Computed values

wurtzite CdSe
functional: DFT (PBEsol)
average volume per atom: 28.2 Å³/atom
measured: volume = 28.05 Å³/atom (diffraction)

IrPtNi6Si8 (Pm), -1.2% biaxial strain in the (001) plane
functional: GFN1-xTB (tight binding)
remark: doubtful: it relaxed to a cell whose proportions differ from the given one's by over 8%
average volume per atom: 14.3 Å³/atom

double perovskite Cs₂AgInBr₆ (Fm3̄m)
functional: DFT (PBEsol)
average volume per atom: 32.5 Å³/atom

normal spinel MgIn₂O₄, at a pressure of 10 GPa
functional: MACE-MPA-0 (machine-learned potential)
average volume per atom: 12.3 Å³/atom

In3GaTe2Se2 (C2), -1.6% uniaxial strain along [001]
functional: LAK
average volume per atom: 34.6 Å³/atom

corundum-type In₂O₃ (R3̄c), (0001) biaxial strain, ε = +1.2%
functional: DFT (PBE)
average volume per atom: 13.4 Å³/atom
measured: unstrained In2O3 (R-3c): volume = 12.61 Å³/atom (diffraction)

SmNiFeGa₂ (I4̄m2)
functional: DFT (PBEsol)
remark: not the ground state
average volume per atom: 16.5 Å³/atom

NiAg (R3̄m), (112̄0) biaxial strain, ε = +1%
functional: SevenNet-l3i5 (machine-learned potential)
average volume per atom: 14.9 Å³/atom